Compound; Symmetry; System; Method; Remark; Result; experiment
Li₂MnCl₄; Cmmm, no. 65; -; PET-OMat-S (machine-learned potential); -; volume 20 Å³/atom; -
M-YTaO4; C2/c; -; MS2; doubtful: it includes the strain energy of another functional's geometry; energy relative to the P-4m2 structure -223.7 meV/atom; -
2H-WSe2; P63/mmc; +2% biaxial strain in the (0001) plane; PBE+D3(BJ); -; strain normal to the (0001) plane -0.744 %; -
ordered Rb₀.₇₅Cs₀.₂₅Cl₀.₇₅I₀.₂₅; Pm3̄m, no. 221; -2% [110] uniaxial strain; HSE06@PBE; -; calculated smallest direct gap 5.375 eV; -
rutile MgF₂; P4₂/mnm, no. 136; Pnnm starting model; LDA (VWN); doubtful: it includes the strain energy of another functional's geometry; energy relative to the rutile structure -0.02 meV/atom; -
BiScO3; Pm-3m; -; SevenNet-l3i5+D3(BJ) (machine-learned potential); -; volume 13 Å³/atom; BiScO3 (C2): volume 13.73 Å³/atom (diffraction)
Sc₂Al₂C₂Ge; R3m, no. 160; -; DFT (PBEsol); -; "density 3.515 g/cm³; mean distance to the nearest neighbour 2.184 Å; lattice constant a 3.511 Å; lattice constant c 31.94 Å; mean distance from the Ge site to its first shell of neighbours 2.460 Å"; -
ordered Hf₀.₅Zr₀.₅O₂; Pc, no. 7; -2.4% equibiaxial strain in (001), other strain components zero; HSE06@PBE; -; calculated band gap 6.2 eV; -